Calculated properties

BiAsO₄ (Pbcn) was studied in DFT-r2SCAN, where its volume per atom equals 13.2 A^3/atom. In the lab, BiAsO4 (P21/c) shows a volume of 13.35 Å³/atom (diffraction). Within r2SCAN-L, purple gold (Al₂Au) (-1% biaxial strain in the (111) plane) is found to have a D(E) averaged from about 0.2 eV below to about 0.2 eV above EF of 0.306 states/eV per atom, a mean Fermi speed of 10.60 10⁵ m/s, an elastic strain energy of 1.693 meV per atom and an average in-plane stress (tensile positive) of -1.517 GPa. Within DFT-r2SCAN, Nb2AuC (R-3m) (+1% biaxial strain in the (10-10) plane) is found to have a frequency of the lowest Γ-point optical mode (negative values denote imaginary frequencies) of 71.67 1/cm. Ga₂Pt₂LuSr (P-3m1) was studied in SOGGA, where its volume per atom equals 20.7 A^3/atom. Within DFT-r2SCAN, HfCo3Al2 (P4/mmm) is found to have a D(E) averaged from about 0.2 eV below to about 0.2 eV above EF of 0.484 states/eV per atom. CsRb2Ir3S6 (Cm) (-2% biaxial strain in the (001) plane) was studied in DFT-HSE06, where its maximum first-shell bond length around iridium equals 2.400 Å and its εzz (z normal to the (001) plane) equals 1.477 %. AuNi₂Pt₃ (P4/mmm) (at 5 GPa) was studied in DFT-HSE06, where its calculated energy gap equals 0.00 eV. ZrY₂N₃ (P-3m1) (at 4 GPa) was studied in DFT-HSE06, where its frequency of the lowest Γ-point optical mode (negative values denote imaginary frequencies) equals 140.2 1/cm.